Simulation summary

Formula; Symmetry; Theory; Result; lab value
AlN; -; DFT-PBEsol; bulk modulus B_0 201 GPa; bulk modulus 208 GPa (wurtzite, powder, high-pressure XRD)
In3AlAs4; Cc; DFT-PBE; energy relative to the Cm ordering with 42% unlike pairs 0.051 meV/atom; -